In the lab, AgTe (Pnma) shows a band gap of 0.73 eV (orthorhombic).
Task: estimate the BLYP result for AgTe (space group Pnma) (remark: it relaxed far from the starting structure).
Answer: theoretical band gap 0.00 eV

In the lab, CsH (Fm-3m) shows a volume of 32.40 Å³/atom (diffraction).
Q: What does vdW-DF3-opt2 give for rock-salt CsH (space group Fm-3m)?
A: The volume is 30.9 Å³ per atom.